Computed values

* ZrNi6Si6 [P6/mmm]: r2SCAN atomic volume 12.1 Å³ per atom
* SrHgAl [Imm2]: r2SCAN atomic volume 26.2 Å³ per atom
* nickel(II) metavanadate (NiV2O6) [P42/mnm]: r²SCAN+U atomic volume 9.8 Å³ per atom; vs expt.: NiV2O6 (P-1): volume = 10.88 Å³/atom (diffraction)
* rhombohedral yttrium oxide fluoride [R-3m]: r2SCAN atomic volume 13.1 Å³ per atom; vs expt.: volume = 13.10 Å³/atom (diffraction)
* SrSm2Al2O7 [I4/mmm]: r2SCAN atomic volume 11.4 Å³ per atom
* Rh2TeO6 [P42/mnm]: r2SCAN atomic volume 10.9 Å³ per atom
* La2Ga2Ge3 [C2/m]: r2SCAN atomic volume 23.8 Å³ per atom
* Pr3PdPt2Al3 [P-62m]: r2SCAN atomic volume 21.4 Å³ per atom
* Ba3Pt2O7 [Cc]: r2SCAN atomic volume 16.2 Å³ per atom
* hafnium germanate (HfGeO4) [I41/a]: HSE06 atomic volume 10.3 Å³ per atom; vs expt.: volume = 10.34 Å³/atom (diffraction)
* Ho3SnTe2 [Immm]: optB86b-vdW atomic volume 28.6 Å³ per atom
* Ag2CdSiSeS3 [Cm]: r²SCAN+rVV10 atomic volume 22.6 Å³ per atom
* CrV2S4 [C2/m]: r2SCAN atomic volume 16.4 Å³ per atom
* Rb3TeSe2 [P-62m]: r²SCAN+rVV10 atomic volume 41.1 Å³ per atom
* Hf6PtC4 [Cmcm]: HSE06 atomic volume 14.6 Å³ per atom
* Ca2Cu(PO4)2 [P-1]: r²SCAN+U atomic volume 12.8 Å³ per atom
* CaGa4O7 [C2/c]: r2SCAN atomic volume 13.5 Å³ per atom; vs expt.: volume = 13.36 Å³/atom (diffraction)
* PmMgIn2 [P4/mmm]: r²SCAN+rVV10 atomic volume 24.6 Å³ per atom
* CdBi2 [Pnnm]: r2SCAN atomic volume 31.2 Å³ per atom
* HfBeSi [P63/mmc]: r²SCAN+rVV10 atomic volume 13.9 Å³ per atom
* Cu3TeSe4 [Cmmm]: r²SCAN+rVV10 atomic volume 18.8 Å³ per atom
* BaTb2O4 [Pnma]: r2SCAN atomic volume 15.8 Å³ per atom
* Ir3Ge2 [Cmcm]: r2SCAN atomic volume 14.9 Å³ per atom
* Sc3Ag4Zn2 [Cccm]: r²SCAN+rVV10 atomic volume 18.1 Å³ per atom